At the r2SCAN meta-GGA level, LaMn2SiGeC (P4mm, tetragonal) shows a transverse sound velocity v_t of the polycrystalline aggregate of 3.395 km/s and a Debye temperature (elastic) of 444.8 K.
According to HSE06 hybrid DFT, MgVF6 (C2/m) (C2/m order with 56% unlike pairs) has a mean atomic volume of 14.1 Å3/atom.
According to DFT (PBEsol), FeCoPd4Cu10 (C2/m, monoclinic) has a calculated density of 9.899 g/cc, a mean nearest-neighbour distance of 2.495 Å, a lattice parameter along the a axis of 5.610 Å, a b-axis length of 15.40 Å, a lattice constant c of 5.143 Å and an angle between the a and c axes of the conventional cell of 117.4 °.
According to DFT (PBEsol), PbSe (I-43m) has a mean atomic volume of 53.5 Å3/atom. Experiment gives PbSe (Fm-3m) a volume of 28.67 Å³/atom (298 K, diffraction).
At the DFT (PBEsol) level, VFe5Cu2 (I4/mmm, tetragonal) (remark: doubtful) shows a N(E) within ~0.2 eV of E_F of 1.000 states/eV per atom, an electron spin polarization in an energy window around E_F of -36.92 % and a largest single-site spin moment (m_max) of 2.263 μ_B.
At the HISS level, SrCd2Au2Al2 (R-3m, rhombohedral) shows a mean atomic volume of 22.6 Å3/atom.
According to r²SCAN+SOC, Sc3RuGa2Zn3 (P-62m, hexagonal) has a N(E) within ~0.2 eV of E_F of 0.844 states/eV per atom.
According to HSE06 hybrid DFT, LaPdCuLi (R3m, rhombohedral) has a calculated VBM–CBM gap of 0.00 eV.
According to r2SCAN meta-GGA, ordered Cd0.25Hg0.75Te (Pmn21, orthorhombic) has a distance from tellurium to the furthest atom in its first coordination sphere of 2.853 Å.
At the DFT (PBEsol) level, ordered Mg1.5Zn0.5Pd (Cmmm, orthorhombic) (in the unit cell of Mg3Au2Zn) shows a calculated VBM–CBM gap of 0.00 eV.
According to r2SCAN meta-GGA, Au2Ni2V2O11 (C2/m, monoclinic) has a total magnetic moment per atom of 0.13 μB per atom.
According to PET-OMat-S (machine-learned potential), Hf2Ni2Au (P4/mbm) (-1% biaxial strain in the (100) plane) has a mean atomic volume of 16.0 Å3/atom.